We ran rev-vdW-DF2 on Mo4SeTe7 (P3m1, #156) (under uniaxial strain of +0.5% in the [1-100] direction) and found that its atomic volume is 25 A^3/atom.
We ran PBEsol on Ba2S3 (I4_1md, #109) (under uniaxial strain of +3% in the [001] direction) and found that its atomic volume is 28 A^3/atom.
When GeO2Sn (Pnma, #62) is calculated with rev-vdW-DF2, the atomic volume is 17 A^3/atom.
When monoclinic O3Y2 (C2/m, #12) is calculated with MACE-MPA-0+D3(BJ) (machine-learned potential), the atomic volume is 14 A^3/atom. In the lab, O3Y2 (Ia-3) shows a volume of 15.07 Å³/atom (298 K, diffraction).
When O6Pb2TiZr (P4mm, #99) (-1.2% equibiaxial strain in (001)) is calculated with PBEsol, the atomic volume is 13 A^3/atom.
We ran SevenNet-0 (machine-learned potential) on GeSi9 (R3m) (-2% uniaxial strain along [1-100]) and found that its atomic volume is 21 A^3/atom.
When Hf3N4Ti (Pm-3m, #221) is calculated with PBE, the atomic volume is 11 A^3/atom.
When O4SiTi (I4_1md, #109) is calculated with MACE-MPA-0 (machine-learned potential), the atomic volume is 9 A^3/atom.